First-principles data

[r2SCAN+rVV10] AuCl [Ibam]: formation enthalpy = -0.3 eV atom⁻¹ [measured: AuCl (I41/amd): formation enthalpy = -35 kJ/mol (298 K, thermochemical tables)]
[r2SCAN+rVV10] Cs2HgZnF6 [Fm-3m]: formation enthalpy = -2.6 eV atom⁻¹
[PBE0] cubic BaF2: formation enthalpy = -4.1 eV atom⁻¹ [measured: formation enthalpy = -287 kcal/mol (fluorite type, 298 K)]
[r2SCAN+U] 12R-Rb2LiFeF6 [R-3m]: formation enthalpy = -3.0 eV atom⁻¹
[DFT (r2SCAN)] Na2NiS2 [Ibam]: formation enthalpy = -0.9 eV atom⁻¹
[DFT (r2SCAN)] Fe2GeO5 [P-1]: formation enthalpy = -1.7 eV atom⁻¹
[PBE0] ilmenite-type MgGeO3 [R-3]: formation enthalpy = -2.2 eV atom⁻¹ [measured: MgGeO3 (phase not stated): formation enthalpy = -1208.3 kJ/mol (298 K)]
[DFT (r2SCAN)] MgNiH6 [P42/mmc]: formation enthalpy = -0.1 eV atom⁻¹
[DFT (r2SCAN)] CsAuF6 [F-43m]: formation enthalpy = -1.7 eV atom⁻¹
[r2SCAN+U] CrAs2O7 [C2/c]: formation enthalpy = -1.5 eV atom⁻¹
[DFT (r2SCAN)] SrRhPdAs2 [I-4m2]: formation enthalpy = -0.8 eV atom⁻¹
[DFT (r2SCAN)] IrGe [C2/m]: formation enthalpy = -0.2 eV atom⁻¹ [measured: IrGe (Pnma): formation enthalpy = -66.2 kJ/mol (by direct synthesis calorimetry)]
[r2SCAN+U] Mg3Ni4O8 [R-3m]: formation enthalpy = -1.9 eV atom⁻¹
[DFT (r2SCAN)] Ti2Ta5B4N5 [P-6m2]: formation enthalpy = -1.2 eV atom⁻¹
[DFT (r2SCAN)] ordered Mg0.75Cd0.25Pt [P4/mmm]: formation enthalpy = -0.8 eV atom⁻¹
[DFT (PBE)] SrSn4 [Cmcm]: formation enthalpy = -0.3 eV atom⁻¹